First-principles data

According to revPBE+D3(BJ), a free-standing 2D crystal of BiSbSe3 has a VBM depth below vacuum of 5.22 eV.
At the revTPSS level, anatase hafnium oxide shows a volume of 14.0 A^3/atom. When HfO2 (P21/c) is measured, the volume is 11.53 Å³/atom (diffraction).
According to revPBE, trigonal MgZn2S2Se in P3m1 (+3% biaxial strain in the (0001) plane) has a volume of 23.8 A^3/atom.
At the PBE level, willemite-II silicon nitride (+1.6% uniaxial strain along [001]) (remark: doubtful) shows a direction-averaged hole mass mh (harmonic mean) of 1.351 m_0.
At the rVV10 level, tetragonal SnZnO2 in P4mm shows a volume of 17.4 A^3/atom.
At the r²SCAN level, cubic SrTiO3 in Pm-3m (+2.4% uniaxial strain along [110], other dimensions held) shows a computed smallest valence-to-conduction band gap at the same k-point of 2.653 eV. Experiment gives unstrained SrTiO3 (Pm-3m) a smallest direct gap of 3.74 eV (photoelectrolysis quantum efficiency).
According to PBE, orthorhombic SrNi2P4 in Fddd has a cell length a of 5.210 Å, a b-axis lattice constant of 9.592 Å and a length of lattice vector c of 19.00 Å. Measurements on it find a = 5.193, b = 9.56, c = 18.958 Å (90 K, on the paper's own axes).
At the PBEsol level, tetragonal K2Na2OI2 in I4/mmm shows a cell length a of 5.212 Å, a length of lattice vector c of 15.51 Å, a ρ_calc of 3.105 g/cm^3, a mean NN distance of 2.584 Å, a smallest first-neighbour distance of sodium of 2.228 Å and a maximum distance from Na to its first-shell neighbors of 2.228 Å.
At the PBE level, trigonal ordered Ga0.5Al0.5As0.5Sb0.5 in P3m1 shows an E_f of -0.23 eV per atom.
According to non-SCC DFTB (tight binding), 21R-silicon carbide in R3m (-0.75% uniaxial strain along [0001]) has an E_strain of 0.927 meV/atom and an applied uniaxial stress (σ > 0 for tension) of -3.812 GPa.
According to MACE-MPA-0 (machine-learned potential), rhombohedral InAlO3 in R3m (-1.5% biaxial strain in the (10-10) plane) has a lowest optical-branch frequency at the BZ center (negative for an imaginary mode) of 178.8 1/cm.
According to PBE+D3(BJ), rhombohedral AlB5N6 in R32 (+0.8% uniaxial strain along [11-20]) has a ⟨ε⊥⟩ of -0.138 %.
At the PBEsol level, Ti2PdNiSi4 in Pm shows a smallest first-neighbour distance of silicon of 2.271 Å and a maximum distance from Si to its first-shell neighbors of 3.039 Å.
At the PET-OMat-S (machine-learned potential) level, trigonal Hf2SnO6 in P-3m1 shows a volume of 11.1 A^3/atom.
According to PBE, FeNiB2 in I-4m2 (-2.4% biaxial strain in the (001) plane) has a net magnetic moment μ of 0.31 μB/atom.
According to PBE, orthorhombic Re2MoO9 in Cmmm (on the lattice of W2MoO9) (remark: doubtful) has a DOS near EF (about ±0.4 eV) of 0.307 states/eV per atom.
At the PBEsol level, a free-standing 2D crystal of Hf3S5Te shows an electron affinity χ of 4.97 eV.
At the PW91 level, HfTiRuN3 in P3m1 shows a DOS near EF (about ±0.2 eV) of 0.454 states/eV per atom.
At the PET-OMAD-S (machine-learned potential) level, ST12 germanium shows a bulk modulus B0 of 55 GPa. When Ge (P43212) is measured, the bulk modulus is 76 GPa (Ge-III, st12, pressure derivative fixed at 5, compression).
According to PBE, V2Mn12P7 in P-6 has an E_f of -0.52 eV per atom.
According to MS2, monoclinic TaNb2PO10 in Pm (remark: doubtful) has a CBM effective mass of 1.77 m_0.
According to rev-vdW-DF2, monoclinic TaSiC2 in Pm (-2.25% uniaxial strain along [001], other dimensions held) has a DOS near EF (about ±0.4 eV) of 0.331 states/eV per atom.
According to PBEsol, β-Zr2N2S has a cell length a of 3.596 Å, a length of lattice vector c of 12.72 Å, a ρ_calc of 5.656 g/cm^3 and a mean NN distance of 2.257 Å. As measured, it has a = 3.611, c = 12.818 Å (diffraction).
According to PBEsol, CuAu-ordered In0.5Ga0.5P in P-4m2 (+0.75% uniaxial strain along [110]) has a lowest optical-branch frequency at the BZ center (negative for an imaginary mode) of 79.18 1/cm.
According to PW91, rhombohedral NaMoSO in R3m has a DOS near EF (about ±0.2 eV) of 0.420 states/eV per atom and a Fermi velocity averaged over the Fermi surface of 4.438 10⁵ m/s.
At the PBE level, trigonal SnSi5C6 in P3m1 (+1.6% uniaxial strain along [0001]) shows a cell length a of 3.173 Å, a length of lattice vector c of 15.92 Å, a ρ_calc of 3.963 g/cm^3, a mean NN distance of 1.924 Å, a smallest first-neighbour distance of carbon of 1.867 Å and a maximum distance from C to its first-shell neighbors of 2.069 Å.
At the vdW-DF level, HfTaC2 in P-4m2 shows a DOS near EF (about ±0.2 eV) of 0.347 states/eV per atom, a Fermi velocity averaged over the Fermi surface of 5.736 10⁵ m/s, a polycrystalline shear modulus in the Voigt-Reuss-Hill approximation of 68.42 GPa, a VRH Young's modulus of 182.7 GPa, a single-crystal elastic constant C11 of 286.2 GPa and a single-crystal elastic constant C12 of 119.8 GPa. Experiment gives HfTaC2 (alloy, Fm-3m) a Young's modulus of 559.3 GPa.
At the SCAN level, hexagonal NiAl7 in P-6m2 (+2.25% biaxial strain in the (0001) plane) shows a DOS near EF (about ±0.2 eV) of 0.377 states/eV per atom.
At the PBEsol level, rock-salt zirconium nitride in Fm-3m shows a volume of 11.8 A^3/atom. Measurements on it find a volume of 11.99 Å³/atom (diffraction).
At the PBEsol level, hexagonal AgCo in P-6m2 shows a lowest optical-branch frequency at the BZ center (negative for an imaginary mode) of 98.99 1/cm.
At the PBE level, γ′-Fe4C (-1.5% uniaxial strain along [111]) shows a DOS near EF (about ±0.2 eV) of 1.043 states/eV per atom, an electron spin polarization in an energy window around EF of -69.92 %, a maximum site-projected spin moment of 3.027 Bohr magnetons, an E_strain of 0.397 meV/atom and an applied uniaxial stress (σ > 0 for tension) of -0.962 GPa.
According to PBE, monoclinic Al3As2PO12 in C2 (-1.6% uniaxial strain along [001]) has a volume of 14.2 A^3/atom.